Simulation summary

## LaAl2Ge2 [P-3m1]
DFT (PBE) results
mean atomic volume: 22.8 Å³/atom
lab value: volume = 22.43 Å³/atom (diffraction)

## TiMo6Al [Pm-3]
RPBE results
mean atomic volume: 16.0 Å³/atom